DFT-r2SCAN predicts that RhSn4 (I41/acd) has a lattice constant a of 6.324 Å and a lattice constant c of 23.233 Å. In the lab, it shows c = 22.8 Å (295 K, X-ray diffraction).